Computed values

Task: estimate the LDA result for neutral V_Ta (site 2 of 2) in trigonal ordered TaW₀.₅Mo₀.₅N₂ in P3m1 (32-site supercell).
Answer: average DOS within approximately ±0.4 eV of the Fermi level 0.237 states/eV per atom

Q: What does PBEsol give for a (101̄0)-oriented hexagonal FeNiGe surface in P6₃/mmc (10.4 Å thick) (remark: not the ground state)?
A: The average DOS within approximately ±0.2 eV of the Fermi level is 0.901 states/eV per atom, the degree of spin polarisation around E_F is -46.27 % and the maximum site-projected spin moment is 2.408 μB.

Task: estimate the PBEsol result for the (001) surface of MnFe2 in Fmmm (6.0 Å film).
Answer: average DOS within approximately ±0.2 eV of the Fermi level 1.389 states/eV per atom, degree of spin polarisation around E_F 14.17 % and maximum site-projected spin moment 2.127 μB

Q: What does LDA give for a two-dimensional structure of monoclinic SnPt₃S₄Se₄ in Cm (N = 2 layers) (remark: doubtful)?
A: The VBM depth below vacuum is 5.93 eV.

Task: estimate the r2SCAN result for neutral Ga_Sc in rhombohedral ordered Sc₀.₅Ga₀.₅N in R3̄m (28-atom host supercell, chemical potentials taken from the elemental phases).
Answer: defect formation enthalpy ΔH_f 3.92 eV

Q: What does r2SCAN give for ZrPt6Al in P4/mmm?
A: The average DOS within approximately ±0.4 eV of the Fermi level is 0.430 states/eV per atom.

Task: estimate the rev-vdW-DF2 result for Pb_Ga (site 4 of 5) in orthorhombic ordered In₀.₃₇₅Ga₀.₆₂₅P₀.₈₇₅As₀.₁₂₅ in Pmm2 (1 in every 10 substituted) (remark: doubtful: it includes the strain energy of another functional's geometry).
Answer: ΔE_sub 1.77 eV

Task: estimate the PET-MAD-S 1.6 (machine-learned potential) result for trigonal CdSb₂ in P3̄m1.
Answer: heat of formation 0.04 eV atom⁻¹

Task: estimate the r2SCAN result for Ga substituting for Zn (next to 10 Zn) in MgHfZn11 in P-1 (1 in 22).
Answer: average DOS within approximately ±0.4 eV of the Fermi level 0.220 states/eV per atom

Task: estimate the r2SCAN result for W_Sn in tetragonal RuSn₂ in I4/mcm (with 6.25% tungsten).
Answer: average DOS within approximately ±0.4 eV of the Fermi level 0.548 states/eV per atom

Q: What does r²SCAN+rVV10 give for neutral V_O in rhombohedral H₆Cu₃NiO₆Cl₂ in R3̄m (36-atom host supercell, chemical potentials taken from the elemental phases) (remark: doubtful: it includes the strain energy of another functional's geometry)?
A: The defect formation enthalpy ΔH_f is 3.78 eV.

Task: estimate the r²SCAN+D3(BJ) result for Sb_Pt (site 1 of 2) in trigonal TiPt₃S₈ in P3̄m1 (1 in every 12 substituted).
Answer: lattice constant a 3.519 Å, c 21.49 Å, average bond length at the dopant site (6 nearest neighbors) 2.534 Å and lattice volume change on a per-atom basis 1.385 %

Task: estimate the MACE-MPA-0 (machine-learned potential) result for rhombohedral InSnI₃ in R3̄.
Answer: elastic stiffness constant C44 4.65 GPa, isotropic Poisson ratio (VRH) 0.376, longitudinal sound speed in the polycrystalline material 1.741 km s⁻¹, transverse wave speed c_T in a polycrystalline solid 0.777 km s⁻¹ and elastic-constant Debye temperature T_D 71.89 K

Q: What does MS-PBEl give for tetragonal Cd₂PbGeP₄ in I4̄?
A: The harmonic average of the effective mass of holes over crystal directions is 0.093 m₀ and the alloy formation enthalpy from the I4̄2d parent compounds CdGeP₂ and CdPbP₂ is 6.479 meV atom⁻¹.

Q: What does SevenNet-l3i5 (machine-learned potential) give for tetragonal InGa₂As₂Sb in I4̄m2?
A: The heat of formation is -0.23 eV atom⁻¹.

Q: What does r²SCAN+D3(BJ)-ATM give for a neutral I vacancy in Cd4AsSe2I in I-42m (32-atom cell) (remark: doubtful)?
A: The net μ_spin per cell is 0.111 μB and the maximum site-projected spin moment is 0.004 μB.

Task: estimate the HSE06 result for a (101̄0)-oriented hexagonal CaY₂Cu₆ surface in P6/mmm (18.8 Å thick).
Answer: WF 3.51 eV

In the lab, ZrSe2 (P-3m1) shows a band gap of 1.1 eV (film, doped, 1 layer, 300 K, ARPES).
Task: estimate the HSE06+D3 result for a sheet of ZrSe2 in P-6m2 (1 layer).
Answer: calculated energy gap 1.54 eV

Task: estimate the PBEsol+DMFT result for CrCo7 in Fm-3m.
Answer: largest lasting magnetic moment of any d shell in the paramagnetic regime 1.087 μB and highest instantaneous on-site magnetic moment of the d electrons 2.415 μB

Q: What does HSE06 give for neutral V_Y in tetragonal Y₂Ni₄CuP₃ in P4̄m2 (40-site supercell)?
A: The average DOS within approximately ±0.4 eV of the Fermi level is 0.342 states/eV per atom.

Task: estimate the r2SCAN result for tetragonal ZrSnSe₄ in I4̄.
Answer: lattice constant a 6.027 Å and c 10.89 Å

Q: What does SevenNet-l3i5 (machine-learned potential) give for P_O (site 2 of 4) in monoclinic CaTiGe₂O₇ in C2 (1 in every 21 substituted)?
A: The ΔE_sub is 5.21 eV.

Q: What does PBEsol give for neutral Ca_La in tetragonal CaLa₆Te₈ in I4/mmm (30-atom host supercell, chemical potentials taken from the elemental phases)?
A: The defect formation enthalpy ΔH_f is 0.05 eV.

Task: estimate the MACE-MPA-0 (machine-learned potential) result for orthorhombic SrMg₂Au in Cmcm (remark: without LO-TO splitting).
Answer: highest Γ-point phonon frequency 221 cm^-1